Computed values

Zr₂PSeS [P2/m, no. 10] by rVV10 -> density of electronic states g(E) within roughly 0.4 eV on either side of the Fermi level 0.339 states/eV per atom, G_VRH 29.52 GPa, Hill-averaged Young's modulus 74.33 GPa, Γ-point frequency of the computational cell's topmost phonon branch 364.4 1/cm, alloy formation enthalpy from the R3̄m parent compounds Zr₂PS₂ and Zr₂PSe₂ 0.382 meV per atom, polycrystalline Poisson's ratio ν (Hill average) 0.259
CaSn2 [P-3m1], +4.5% uniaxial strain along [11-20] by HSE06 -> V/N 30.8 Å^3/atom
2H-SiC [P63mc], +1.6% uniaxial strain along [1-100] by r²SCAN -> average transverse strain -0.196 %
MgZn₅SSe₅ [Pm, no. 6] by r²SCAN (remark: without LO-TO splitting) -> highest-frequency Γ mode without LO–TO splitting 343 1/cm
GaAl₂BSb₄ [P3m1, no. 156] by r2SCAN-L -> formation energy from the elements 0.02 eV/atom
Mn₃Pt₂ [P4/mmm, no. 123] by GGA-PBEsol (remark: not the ground state; doubtful) -> lowest zone-center optical phonon frequency (negative if imaginary) 50.50 1/cm
NiCoSe2 [R-3m] by GGA-PBEsol -> incompressibility 95 GPa
silver aluminum sulfide (AgAlS₂) [P3m1, no. 156], +3.38% shear strain between [0001] and [11-20] by GLLB-SC -> calculated Eg 3.13 eV [experiment: unstrained AgAlS2 (chalcopyrite, I-42d): band gap 3.13 eV]
Sm₆IrO₁₂ [R3̄, no. 148] by mBEEF (remark: doubtful) -> magnetic moment per atom 1.42 μ_B/atom
RbRhF₆ [R3̄m, no. 166] by HSEsol -> calculated Eg 1.90 eV
thortveitite (scandium disilicate), +1.5% biaxial strain in the (100) plane by r2SCAN+D3(BJ)-ATM -> V/N 11.6 Å^3/atom [experiment: unstrained Sc2Si2O7 (C2/m): volume 11.47 Å³/atom (diffraction)]
NbRh [Pm3̄m, no. 221], on the lattice of MnRh by HSE06 -> density of electronic states g(E) within roughly 0.2 eV on either side of the Fermi level 1.252 states/eV per atom, mean Fermi speed 5.303 10⁵ m/s